Computed values

Task: estimate the HSE06+D3 result for rhombohedral perovskite caesium germanium iodide.
Answer: average volume per atom 40.5 Å³/atom
Experimentally, it has a volume of 42.79 Å³/atom (293 K, diffraction).

Q: What does DFT (LDA) give for strontium diazide [No. 70]?
A: The E_f is -0.48 eV per atom.
When it is measured, the formation enthalpy is 1.7 kcal/mol.

Q: What does PET-MAD (a learned potential that was trained on r2SCAN), at its own relaxed structure and not DFT's give for rock-salt silver monofluoride [No. 225]?
A: The E_f is -1.15 eV per atom.
In experiments on it, the formation enthalpy is -202.9 kJ/mol, or -1.051 eV/atom (298 K).

Task: estimate the SCAN result for C15 Laves phase CeIr2.
Answer: average volume per atom 17.8 Å³/atom